First-principles data

BiSb<sub>3</sub>S<sub>6</sub> in P2<sub>1</sub>/m, #11; r2SCAN+rVV10; enthalpy of formation -0.3 eV/atom
K<sub>2</sub>Y<sub>2</sub>B<sub>2</sub>P<sub>4</sub>O<sub>18</sub>H<sub>2</sub> in P-1, #2; DFT-HSE06; theoretical E<sub>gap</sub> 7.5 eV
cubic Ag<sub>2</sub>O in Pn-3m, #224; DFT-r2SCAN; volume 18 Å3/atom; vs measured: volume 17.98 Å³/atom (diffraction)
TaO in Pm-3m, (100) surface; DFT-r2SCAN; surface formation energy 1.8 J/m²
La<sub>4</sub>Ge<sub>5</sub>Si<sub>2</sub> in P2/m, #10; DFT-r2SCAN; magnetization M 0.0 μB per atom
TiW2O8 in C2/m; DFT-r2SCAN; max. Gamma-point phonon frequency (incl. LO/TO splitting) 1035 cm-1
IrSbS in Pca2<sub>1</sub>, #29; DFT-HSE06; enthalpy of formation -0.7 eV/atom
AsSO4F3 in P212121; HSE06+D3; magnetization M 0.0 μB per atom
Hf7TiO16 in Fm-3m, compare: mixture; PBEsol against the same mixture relaxed again; formation energy with respect to competing phases (PBEsol) 108 meV atom⁻¹
YGG (Ga<sub>5</sub>Y<sub>3</sub>O<sub>12</sub>); DFT-r2SCAN; volume 12 Å3/atom; vs measured: volume 11.55 Å³/atom (diffraction)
Au<sub>2</sub>SrSe<sub>2</sub> in I4<sub>1</sub>/amd, #141; DFT-r2SCAN; magnetization M 0.0 μB per atom
V<sub>5</sub>Cs<sub>2</sub>O<sub>13</sub> in I4mm, #107, (1 1 2)-oriented surface; r2SCAN+U; surface formation energy 0.4 J/m²